| Crystal | Space group | Case | Method | Formation energy per atom [eV per atom] | experiment |
|---|---|---|---|---|---|
| Hf2VIr3 | R-3m | - | r²SCAN | -0.87 | - |
| CsPtSb | P63/mmc | - | GGA-PBE | -0.37 | - |
| LiTi2S4 | P-3m1 | - | vdW-DF-cx | -1.49 | - |
| Zr2N2Te | P-3m1 | - | r²SCAN | -1.65 | - |
| CsZn2As2 | I4/mmm | - | r2SCAN+rVV10 | -0.45 | - |
| ThSiN | R-3m | - | r2SCAN+D4 | -1.35 | - |
| La4Rh8P9 | Cmcm | - | r²SCAN | -1.22 | - |
| TiMo2B4 | Immm | - | r²SCAN | -0.75 | - |
| BaOsSi | P4/nmm | - | GGA-PBE | -0.38 | - |
| ScOF (scandium oxide fluoride) | Fddd | - | r²SCAN | -4.04 | - |
| Ba3TiTe5 | Imm2 | - | r2SCAN+rVV10 | -1.64 | - |
| Mo8B4H | P-42m | - | r²SCAN | -0.28 | - |
| ZrNH | F-43m | no spin | r2SCAN+rVV10 | -1.34 | - |
| ThS2Cl2 | C2/m | - | HSE06+D3 | -1.88 | - |
| Li2PtAl | F-43m | - | r2SCAN+rVV10 | -0.69 | - |
| BaTi2Rh2 | I4/mmm | - | r²SCAN | -0.46 | - |
| NaNi3O6 | Cm | - | r2SCAN+U | -1.03 | - |
| CdI2-type MgBr2 | P-3m1 | - | r2SCAN+rVV10 | -1.71 | formation enthalpy -524.2 kJ/mol (powder, 298 K, solution calorimetry) |
| PbSi2O6 | C2/c | - | r2SCAN+rVV10 | -2.31 | - |
| Ra3ScRhO6 | C2/m | - | r²SCAN | -2.61 | - |
| La3PS3 | R3c | - | r²SCAN | -2.33 | - |
| Cs2CaF4 | I4/mmm | - | r2SCAN+rVV10 | -3.55 | - |
| NaCl-type copper monoiodide | - | - | r2SCAN+D4 | 0.04 | CuI (F-43m): formation enthalpy -68.2 kJ/mol, or -0.353 eV/atom (298 K) |
| Hg2GeO4 | Ccce | - | r2SCAN+rVV10 | -1.00 | - |
| Na3O(NO2) | P-421m | - | r²SCAN | -1.11 | - |
| Na2Ti3O7 (disodium trititanate) | P21/m | - | r²SCAN | -3.02 | formation enthalpy -3489.5 kJ/mol (298 K) |
| La2ScNi2 | R-3 | - | r²SCAN | -0.26 | - |
| TbNiZn | P-62m | - | r²SCAN | -0.45 | - |
| Zr2CBi2 | P-3m1 | - | r²SCAN | -0.66 | - |
| ScNi4Zn2 | P42/mnm | - | r²SCAN | -0.24 | - |
| W2BS2 | P63/mmc | - | r²SCAN | -0.48 | - |
| NaOH (caustic soda) | Pnma | - | r²SCAN | -1.44 | NaOH (Cmcm): formation enthalpy -425.8 kJ/mol, or -1.471 eV/atom (298 K) |